{"compound": "intermetallic Cu₃Zn", "space_group": "P6̄m2", "method": "HSE12s", "volume [Å³/atom]": 12.7}
{"compound": "strontium magnesium nitride (SrMg₂N₂)", "space_group": "P3̄m1", "system": "-1% (0001) biaxial strain", "method": "vdW-DF", "volume [Å³/atom]": 15.1}
{"compound": "zinc-blende CdS", "space_group": "F-43m", "method": "r2SCAN", "volume [Å³/atom]": 25.4, "measured": "volume = 24.81 Å³/atom (diffraction)"}
{"compound": "strontium copper silicide (SrCu₂Si₂)", "space_group": "Fmmm", "method": "PBEsol", "volume [Å³/atom]": 16.9, "measured": "SrCu2Si2 (I4/mmm): volume = 17.64 Å³/atom (diffraction)"}
{"compound": "scandium indium gallium nitride (Sc₃In₃GaN₇)", "space_group": "R3m", "system": "-1% (0001) biaxial strain", "method": "r2SCAN", "volume [Å³/atom]": 11.4}
{"compound": "GaMoO₄F", "space_group": "P4/nmm", "system": "12 GPa", "method": "r2SCAN", "volume [Å³/atom]": 11.9}
{"compound": "Hf₂SiO", "space_group": "P6₃/mmc", "system": "+1.5% (0001) biaxial strain", "method": "r2SCAN", "volume [Å³/atom]": 14.7}
{"compound": "intermetallic Mg₂Pd₃Sn", "space_group": "P3̄m1", "method": "HSE12", "volume [Å³/atom]": 16.4}
{"compound": "NiPt5Fe2", "space_group": "I4/mmm", "system": "-1.2% biaxial strain in the (001) plane", "method": "r2SCAN", "volume [Å³/atom]": 14.0}
{"compound": "gallium indium aluminum nitride (GaIn₂AlN₄)", "space_group": "Cmmm", "method": "SevenNet-0 (machine-learned potential)", "volume [Å³/atom]": 11.6}
{"compound": "Cs2Rb2Br3I", "space_group": "Cmmm", "method": "BEEF-vdW", "volume [Å³/atom]": 50.9}
{"compound": "K₂MoOF₅", "space_group": "I4mm", "method": "WC", "volume [Å³/atom]": 16.0}
{"compound": "zirconium sulfide (Zr₂S)", "space_group": "P6₃/mmc", "system": "uniaxial strain ε = -0.75% along [0001]", "method": "HSEsol", "volume [Å³/atom]": 19.6}
{"compound": "cobalt palladium phosphide (CoPdP)", "space_group": "P4/nmm", "method": "HSE06", "volume [Å³/atom]": 12.2}
{"compound": "barium cadmium bismuth arsenide (Ba₄Cd₂Bi₃As)", "space_group": "Cm", "method": "MACE-MPA-0 (machine-learned potential)", "volume [Å³/atom]": 39.3}
{"compound": "silver indium antimonide (AgInSb)", "space_group": "Ima2", "method": "PBEsol", "volume [Å³/atom]": 22.8}
{"compound": "stannite-type Cu₂CdSnSe₄", "method": "r2SCAN", "volume [Å³/atom]": 24.6, "measured": "volume = 24.26 Å³/atom (diffraction)"}
{"compound": "intermetallic AuIn₂SnBi", "space_group": "P3m1", "method": "MACE-MPA-0 (machine-learned potential)", "volume [Å³/atom]": 28.4}
{"compound": "intermetallic Nb₅Pd", "space_group": "Cmmm", "system": "-2% (010) biaxial strain", "method": "optPBE-vdW", "volume [Å³/atom]": 17.3}
{"compound": "BaMnSO", "space_group": "P2₁/m", "system": "+2% (010) biaxial strain", "method": "HSE06", "volume [Å³/atom]": 21.1}
{"compound": "intermetallic Cu₂In", "space_group": "I4/mmm", "method": "r2SCAN+SOC", "volume [Å³/atom]": 14.7}
{"compound": "Hf₂Cu₂Si₂AsP", "space_group": "P4mm", "method": "r2SCAN-L", "volume [Å³/atom]": 15.5}
{"compound": "Zn2SiO4", "space_group": "I-42m", "method": "vdW-DF", "volume [Å³/atom]": 13.0, "measured": "Zn2SiO4 (R-3): volume = 12.42 Å³/atom (diffraction)"}
{"compound": "intermetallic ScPtCuIn", "space_group": "F4̄3m", "method": "r2SCAN", "volume [Å³/atom]": 16.9}